Q: What does PBEsol give for rock-salt BaS (Fm-3m)?
A: The calculated Eg (direct) is 2.100 eV.
Experimentally, it has a smallest direct gap of 3.94 eV (NaCl type, single crystal, 2 K, direct gap at X point).

Task: estimate the PET-OMat-S (machine-learned potential) result for La5ScO9 (P3m1, #156).
Answer: mean atomic volume 15.8 A^3/atom

Task: estimate the PBE result for a 2D sheet of NbSeS (remark: doubtful).
Answer: workfunction 5.72 eV

Q: What does LDA give for Cd5SeTe4 (I4/mmm, #139) (external pressure of 2 GPa)?
A: The DOS near EF (about ±0.2 eV) is 0.424 states/eV per atom.

Task: estimate the RPBE result for NaLiBa6N2 (P-6m2, #187) (ε_biax = +3% in the (0001) plane, all other strains zero).
Answer: DOS near EF (about ±0.2 eV) 0.685 states/eV per atom, total energy per atom referenced to zero strain 8.876 meV atom⁻¹ and mean in-plane stress (negative in compression) 1.075 GPa

Q: What does WC give for In5AlSb6 (P-4m2, #115) (remark: doubtful: it includes the strain energy of another functional's geometry)?
A: The formation enthalpy is -0.08 eV atom⁻¹.

Task: estimate the SCAN result for Ti4CoAlN2 (P-6m2) (+1.5% uniaxial strain along [0001]).
Answer: DOS near EF (about ±0.2 eV) 0.758 states/eV per atom

Q: What does PBEsol give for Ta4WC5 (R-3m, #166)?
A: The density ρ is 14.85 g/cc, the average nearest-neighbor distance is 2.207 angstrom, the lattice parameter a is 3.129 angstrom, the lattice parameter c is 38.27 angstrom and the ⟨d⟩ from the Ta site to its 6 NNs is 2.218 angstrom.

Q: What does PBEsol give for Cu6InAuS4 (R-3) (-1.5% biaxial strain in the (10-10) plane) (remark: doubtful)?
A: The DOS near EF (about ±0.4 eV) is 0.223 states/eV per atom.

Task: estimate the HSE06@PBE result for YAlO3 (yttrium orthoaluminate) (I4/mcm, #140).
Answer: calculated Eg 5.54 eV

Q: What does HSE06 give for AgCd2AlTe4 (Pm, #6)?
A: The calculated Eg is 1.05 eV.

Q: What does PBEsol give for Ni2GeO4 (Fd-3m) (-0.8% biaxial strain in the (001) plane)?
A: The density ρ is 6.169 g/cc, the average nearest-neighbor distance is 1.860 angstrom, the min. Ge–1NN distance is 1.793 angstrom, the maximum first-shell bond length around germanium is 1.793 angstrom and the εzz (z normal to the (001) plane) is 0.831 %.

Q: What does r2SCAN give for Cd5HgSe3Te3 (Cm, #8) (uniaxial [100] strain of -0.5%)?
A: The calculated Eg is 0.29 eV.

Task: estimate the PBE result for Sc2TaNbSe6 (R3, #146).
Answer: mean atomic volume 22.6 A^3/atom

Task: estimate the SCAN result for HfZrGe2O8 (I-4m2, #119).
Answer: average electron effective mass 0.52 m₀

Q: What does r2SCAN give for SiO2 (silicon dioxide) (Imma, #74) (remark: without LO-TO splitting)?
A: The highest-frequency Γ mode without LO–TO splitting is 1260 cm^-1.
As measured, SiO2 (rutile (stishovite), P42/mnm) has a highest zone-centre phonon of 967 cm⁻¹ (Raman scattering).